[HSE03] antifluorite Mg2Si: calculated energy gap = 0.45 eV; vs experimental value: band gap 0.77 eV (extrapolated to 0 K)
[GGA-PBE] AuZn2InSe4 [I-42m]: calculated energy gap = 0.00 eV
[GGA-PBEsol] ZrMoCN [R3m]: calculated energy gap = 0.00 eV
[HSE06+D3(BJ)-ATM] SrCaRu2O6 [I-42m]: calculated energy gap = 0.00 eV
[PBE+D2] Al2AsSb [P3m1], -3% biaxial strain in the (0001) plane, other dimensions held: calculated energy gap = 0.53 eV
[PBEsol0] AgCNS [P6_3mc]: calculated energy gap = 3.69 eV; vs experimental value: AgCNS (C2/c): band gap 3.4 eV (powder, nanostructure, diffuse reflectance)
[HSE06@PBE] La4S5O [Cm], -1.2% biaxial strain in the (001) plane: calculated energy gap = 3.29 eV
[GGA-PBE] Na3CuO2 [Ibam], -1.6% biaxial strain in the (001) plane: calculated energy gap = 1.31 eV
[HSE03] SrCaAsI [Pmm2], +1% biaxial strain in the (001) plane: calculated energy gap = 1.12 eV
[HSE06@PBE] Mo2S3Se [P3m1], +1% uniaxial strain along [11-20]: calculated energy gap = 1.16 eV; vs experimental value: Mo2S3Se (alloy, P63/mmc): optical gap 1.79 eV (1 layer, photoluminescence)
[HSE06@PBE] InAl2N3 [P3m1], -3% uniaxial strain along [1-100], other dimensions held: calculated energy gap = 1.50 eV
[GGA-PBEsol] NbTaAl10 [R-3]: calculated energy gap = 0.00 eV
[LAK] GeSi2C2 [R3m]: calculated energy gap = 0.00 eV
[GGA-PBEsol] W [Im-3m], -1.5% biaxial strain in the (110) plane, other dimensions held: calculated energy gap = 0.00 eV; vs experimental value: unstrained W (Im-3m): band gap 0 eV (a metal, no gap)
[GW (G0W0 from PBE)] cubic KNbO3, +1.2% uniaxial strain along [111]: calculated energy gap = 2.33 eV
[WC] Nb2O5 [I4/mmm]: calculated energy gap = 1.00 eV; vs experimental value: Nb2O5 (U3O8 type): band gap 3.3 eV